Calculated properties

Calculations on VMn4Si2 in P4_2nm, no. 102 with PBE yield an atomic volume of 12.0 Å³ per atom.

With r2SCAN+D3(BJ), we obtain for beta-bismuth monoiodide ([100] axis strained uniaxially by +1%) a length of lattice vector a of 14.99 angstrom, a lattice constant b of 4.363 angstrom, a c of 10.61 angstrom, a D_calc of 6.794 g/cm^3, a mean nearest-neighbour (NN) spacing of 3.082 angstrom and a minimum distance from I to its nearest neighbors of 3.111 angstrom. In the lab, BiI (C2/m) shows a = 14.386, b = 4.43, c = 10.493 Å (on the paper's own axes).

With PBE, we obtain for alpha-quartz silica an atomic volume of 13.4 Å³ per atom. In the lab, SiO2 (P3221) shows a volume of 12.54 Å³/atom (diffraction).

With PBEsol, we obtain for C40 VSi2 in P6222 (+2% biaxial strain in the (0001) plane) a length of lattice vector a of 4.616 angstrom, a c of 6.280 angstrom, a D_calc of 4.604 g/cm^3, a mean nearest-neighbour (NN) spacing of 2.474 angstrom, a minimum distance from V to its nearest neighbors of 2.490 angstrom and a longest V bond length in the first coordination shell of 2.696 angstrom. When unstrained VSi2 (C40, P6222) is measured, a = 4.56, c = 6.36 Å. When unstrained VSi2 (hexagonal, P6222) is measured, the density is 4.7 g/cm³.

Calculations on B1 sodium iodide with LDA yield a theoretical band-gap energy of 3.60 eV. In experiments on it, the band gap is 5.9 eV.

Calculations on CdZnS2 in P3m1 (+0.5% biaxial strain in the (0001) plane) with LDA yield an atomic volume of 21.1 Å³ per atom.

With PBEsol, we obtain for WC3O8 in C2, no. 5 (at 4 GPa) a length of lattice vector a of 5.466 angstrom, a lattice constant b of 5.951 angstrom, a c of 6.624 angstrom, a D_calc of 5.363 g/cm^3, a mean nearest-neighbour (NN) spacing of 1.432 angstrom and a minimum distance from W to its nearest neighbors of 1.954 angstrom.

With HSE06@PBE, we obtain for MgZn2O3 in P-3m1 (+3% biaxial strain in the (0001) plane) a theoretical band-gap energy of 3.52 eV. When MgZn2O3 (alloy, P63mc) is measured, the band gap is 3.99 eV (film, optical transmission).

With PBE, we obtain for CaCdO2 in P4/mmm, no. 123 (remark: without LO-TO splitting) a highest phonon wavenumber at q = 0 (without LO–TO splitting) of 376 cm^-1.

With PBE, we obtain for Hg4SSeTe2 in P4/mmm an atomic volume of 26.3 Å³ per atom.

Calculations on Li2CaGeO4 (lithium calcium germanate) in I-42m, no. 121 (-1.5% (001) biaxial strain) with PBEsol yield an atomic volume of 10.7 Å³ per atom. In the lab, unstrained Li2CaGeO4 (I-42m) shows a volume of 10.89 Å³/atom (diffraction).

Calculations on LiAgClBr in P4/mmm, no. 123 with PBE+D3 yield an average electron effective mass of 0.28 m0.

Calculations on CsKClI in R3m, no. 160 with PBE yield an isotropic shear modulus μ (Hill approximation) of 5.57 GPa, a VRH Young's modulus of 14.31 GPa, an elastic stiffness c11 of 17.04 GPa, an elastic stiffness c12 of 7.08 GPa and an elastic stiffness c13 of 8.53 GPa.

Calculations on LuYAl2O6 in P4/mmm, no. 123 (at 6 GPa) with r²SCAN yield an atomic volume of 9.6 Å³ per atom.

Calculations on TiO2 (titanium dioxide) in P6_222, no. 180 with PET-OMAD-S (machine-learned potential) yield an atomic volume of 19.6 Å³ per atom. When TiO2 (P42/mnm) is measured, the volume is 10.38 Å³/atom (diffraction).

With PW91, we obtain for spinel magnesium indium selenide a theoretical band-gap energy of 0.75 eV.

With r2SCAN+rVV10, we obtain for SrMgS2 in P4/mmm, no. 123 a hole eff. mass (directional harmonic avg.) of 0.483 m0.

Calculations on TaNbC2 in P-6m2 with PET-MAD-S 1.6 (machine-learned potential) yield an atomic volume of 13.1 Å³ per atom.

Calculations on Heusler MnCo2Ga in Fm-3m, no. 225 with PBEsol yield an electronic DOS in a window of about ±0.2 eV centered on the Fermi energy of 0.543 states/eV per atom, a mean magnitude of the group velocity on the Fermi surface of 1.920 10⁵ m/s, an electron spin polarization in an energy window around E_F of 76.16 %, an isotropic shear modulus μ (Hill approximation) of 95.98 GPa, a VRH Young's modulus of 251.2 GPa and an elastic stiffness c11 of 278.1 GPa.

With PBE+U, we obtain for NaPdFeF6 in P4_2nm, no. 102 an atomic volume of 13.7 Å³ per atom.

With PBEsol, we obtain for ThPd2H2 in P6/mmm, no. 191 a ΔE_f of -0.57 eV atom⁻¹.

Calculations on In2Al2NAs3 in Pm, no. 6 ([100] axis strained uniaxially by +1.2%) with WC yield an atomic volume of 21.6 Å³ per atom.

With PBEsol, we obtain for HfTiCu2Ge2 in I4mm, no. 107 (+3.6% biaxial strain parallel to (110), zero out-of-plane strain) an electronic DOS in a window of about ±0.2 eV centered on the Fermi energy of 0.344 states/eV per atom and an average in-plane normal stress (+ tensile, − compressive) of 11.34 GPa.

With PBE, we obtain for Pb6MgZnSe8 in P2/m, no. 10 a D_calc of 7.429 g/cm^3, a mean nearest-neighbour (NN) spacing of 2.976 angstrom, a length of lattice vector a of 7.377 angstrom, a lattice constant b of 4.243 angstrom, a c of 14.24 angstrom and a β angle of the conventional unit cell of 99.88 °.

With PBEsol, we obtain for MnS (manganese(II) sulfide) in R-3m, no. 166 (+1.2% (0001) biaxial strain) a hole eff. mass (directional harmonic avg.) of 0.224 m0, a largest single-site spin moment (m_max) of 3.957 μ_B, a strain-induced change in total energy of 1.633 meV per atom and an average in-plane normal stress (+ tensile, − compressive) of 1.647 GPa. When unstrained MnS (α, Fm-3m) is measured, the ordered moment is 5 μB (for Mn, low temperature, neutron diffraction).

With LDA, we obtain for Ga4NPAs2 in R3m, no. 160 (remark: doubtful: it includes the strain energy of another functional's geometry) a ΔE_f of -0.28 eV atom⁻¹.

Calculations on YScN2 in P4/mmm, no. 123 (ε = -4.5% along [100], all other strain components zero) with PBEsol yield a strain-induced change in total energy of 33.23 meV per atom and a uniaxial stress (+ tensile, − compressive) of -18.90 GPa.

With PBE+D3(BJ), we obtain for TaNbS4 in P-6m2 an atomic volume of 18.8 Å³ per atom.

With r2SCAN+SOC, we obtain for TaTiW2 in P2/m, no. 10 a theoretical band-gap energy of 0.00 eV.

With PBEsol, we obtain for HfSnGe2O8 in Cmm2 (+2.4% biaxial strain in the (010) plane) an atomic volume of 11.3 Å³ per atom.

With GFN1-xTB (tight binding), we obtain for gamma-silicon nitride (-0.5% (001) biaxial strain) an atomic volume of 9.0 Å³ per atom. As measured, unstrained Si3N4 (P63/m) has a volume of 10.39 Å³/atom (150 K, diffraction).

Calculations on HfMnZn in Ama2, no. 40 with PBE yield an electronic DOS in a window of about ±0.4 eV centered on the Fermi energy of 0.982 states/eV per atom, an electron spin polarization in an energy window around E_F of -3.64 % and a largest single-site spin moment (m_max) of 0.834 μ_B.